| formula | space group | system | method | remark | result | observed |
|---|---|---|---|---|---|---|
| Ba3SrAl2Nb2O12 | I4mm | - | rSCAN | doubtful | effective mass of electrons 0.44 m_0 | - |
| L10 AuCu | P4/mmm | (110) surface, 8.0 Å film | DFT-PBEsol | - | average nearest-neighbor distance 2.642 angstrom; slab thickness between the outermost nuclei 6.001 angstrom; minimum distance between any two atoms 2.626 angstrom | - |
| MnSe | #194 | (101̄0) surface plane, 6.5 Å thick film | DFT-PBEsol | not the ground state | calculated energy band gap 0.00 eV | bulk MnSe (NaCl type, Fm-3m): band gap 2.5 eV |
| TaW₃Mo₂ | #8 | - | PET-MAD-S 1.6 (machine-learned potential) | - | incompressibility 206 GPa | - |
| L12 LaPd₃ | - | - | DFT-PBE | - | lattice parameter a 4.231 angstrom; calculated density 10.05 g/cc; average nearest-neighbor distance 2.991 angstrom; minimum distance between any two atoms 2.991 angstrom | a = 4.225 Å (diffraction) |
| ScAl2InO6 | R3 | - | DFT-PBEsol | - | E_f -2.82 eV/atom | - |
| NdB₄C₂ | #123 | - | DFT (LDA) | - | lattice parameter a 4.119 angstrom; lattice parameter c 3.657 angstrom; calculated density 5.662 g/cc; average nearest-neighbor distance 1.740 angstrom; average distance from Nd to its 24 nearest neighbors 2.913 angstrom | - |
| ZnTe | #216 | (110) surface plane, 6.4 Å thick film | r2SCAN+D3(BJ) | doubtful: it includes the strain energy of another functional's geometry | surface energy σ 0.47 J/m2 | surface energy 0.56 J/m² ((110) face, fracture energy, fracture experiments) |
| InGa3Sb4 | R3m | (11-20) surface, 11.2 Å film | PBE0 | - | electron affinity (EA) 3.57 eV | - |
| Ta2AsP | Imm2 | (010) surface, 6.8 Å film | DFT-PBE | - | D(E) averaged from about 0.2 eV below to about 0.2 eV above EF 0.504 states/eV per atom | - |
| sinoite (Si₂N₂O) | - | - | PBEsol+D3 | - | mean atomic volume 11.7 Å³ per atom | volume 11.76 Å³/atom (diffraction) |
| ordered Ge₀.₃₇₅Si₀.₆₂₅ | #35 | Ga at the Si position (site 2 of 3), Ga doping level: 10% | GFN1-xTB (tight binding) | - | calculated HOMO-LUMO energy gap ΔEHL 0.000 eV | - |